When LiAuB2C2 in No. 164 is calculated with DFT (LDA), the electronic density of states near the Fermi level (within about 0.4 eV) is 0.263 states/eV per atom.
When an ultrathin sheet of InGaS2 (two monolayers stacked with a 180° twist, sulfur above sulfur) is calculated with r2SCAN+D3(BJ), the calculated smallest valence-to-conduction band gap at the same k-point is 1.970 eV.
When an ultrathin sheet of HfSeTe (bilayer, parallel stacking, Te over Te) is calculated with DFT-PBE (remark: doubtful), the vacuum work function is 4.86 eV.
When Sn2Ge2Se2TeS in No. 6 ((2,2) superlattice) is calculated with rVV10, the cell volume per atom is 27.7 Å³/atom.
When an ultrathin sheet of GeBiSbTe4 is calculated with rev-vdW-DF2, the lattice parameter a is 4.272 Å, the average nearest-neighbour interatomic distance is 3.000 Å and the geometric thickness (center to center of the outermost atoms) is 11.23 Å.
We ran DFT-PBEsol on Zr2NiPtGe2 in No. 115 ((4,4) superlattice) and found that its cell volume per atom is 17.9 Å³/atom.
When In2Al2P2BiSb in No. 6 ((1,1) superlattice) is calculated with DFT-PBE, the theoretical density is 4.910 g/cc, the average nearest-neighbour interatomic distance is 2.599 Å, the lattice parameter a is 7.224 Å, the cell parameter along the b axis is 4.267 Å, the unit-cell parameter c is 7.421 Å and the β (conventional cell) is 90.03 degrees.
When FeNiB2 in No. 26 is calculated with DFT-PBE, the electronic density of states near the Fermi level (within about 0.4 eV) is 0.403 states/eV per atom.
When an ultrathin sheet of InGaSe2 (bilayer, parallel stacking, Se over Se) is calculated with DFT (LDA) (remark: doubtful), the valence band maximum below the vacuum level is 5.95 eV.
We ran PET-OMAD-S (machine-learned potential) on Si3CSn2 in No. 119 and found that its cell volume per atom is 20.1 Å³/atom.
When Li2CuGe in F-43m is calculated with DFT-PBE, the formation energy per atom is -0.33 eV atom⁻¹.
When a sheet of ZrSeTe is calculated with DFT-PBE (remark: doubtful: it includes the strain energy of another functional's geometry), the formation energy per atom is -1.02 eV atom⁻¹.
When NbTe4 in No. 124 is calculated with DFT-PBE, the cell volume per atom is 30.4 Å³/atom. Experiment gives it a volume of 28.88 Å³/atom (diffraction).
When CdZnSe2 in No. 115 is calculated with AM05, the calculated E_gap is 0.68 eV. In the lab, CdZnSe2 (alloy, F-43m) shows a band gap of 2.1 eV (experimental value quoted from Adachi's 2009 compilation).
We ran DFT-r2SCAN on Ti4Ta2AlCrC4 in No. 187 ((1,1) superlattice) and found that its electronic density of states near the Fermi level (within about 0.4 eV) is 0.375 states/eV per atom, its electron spin polarization in an energy window around E_F is 15.18 % and its highest spin moment of any atom is 3.144 Bohr magnetons.
We ran DFT (LDA) on A15 Ta3Sn and found that its lattice parameter a is 5.228 Å, its theoretical density is 15.38 g/cc, its average nearest-neighbour interatomic distance is 2.691 Å and its avg. distance from Sn to its 12 NNs is 2.923 Å. In experiments on it, a = 5.276 Å (A15).
We ran DFT (LDA) on an ultrathin sheet of SnSb2Te4 (bilayer, 180° twist, Te above subsurface Te) (remark: doubtful) and found that its CBM depth below vacuum is 4.66 eV.
We ran DFT-PBEsol on Bi2ScAlO6 in No. 160 ((1,1) superlattice) and found that its harmonic average of the effective mass of holes over crystal directions is 1.528 m_0.
We ran DFT-PBE on NiFe2Co in No. 187 and found that its cell volume per atom is 11.4 Å³/atom.
We ran DFT-PBE on CdZnSSe in No. 160 and found that its formation energy per atom is -0.65 eV atom⁻¹.
We ran AM05 on Ti2W2CN in No. 44 and found that its electronic density of states near the Fermi level (within about 0.4 eV) is 0.689 states/eV per atom.
We ran DFT-PBEsol on MoO3 in No. 129 and found that its cell volume per atom is 14.0 Å³/atom. As measured, MoO3 (Pnma) has a volume of 12.69 Å³/atom (diffraction).
We ran r2SCAN+D3(BJ) on a sheet of Bi2SeTe2 (remark: doubtful) and found that its valence band maximum below the vacuum level is 6.11 eV.
When NiWNb2Mo4 in No. 123 ((1,1) superlattice) is calculated with PET-OMat-S (machine-learned potential), the formation energy per atom is 0.07 eV atom⁻¹.